Computed values

With AM05, we obtain for monoclinic LaPtAu2 (space group C2/c, no. 15) (under 1.5 GPa) a density of states within about 0.2 eV of the Fermi level of 0.423 states/eV per atom.
Calculations on bcc elemental silicon with PBEsol yield a volume of 14.3 Å³/atom. When Si (Fd-3m) is measured, the volume is 20.02 Å³/atom (298 K, diffraction).
With r²SCAN, we obtain for rhombohedral Sc2TiLaO6 (space group R3, no. 146) a formation energy of -3.59 eV/atom.
With r²SCAN, we obtain for trigonal ordered Cd0.625Hg0.375S (space group P3m1, no. 156) (P3m1 configuration, 25% heteroatomic pairs) a formation energy of -0.57 eV/atom.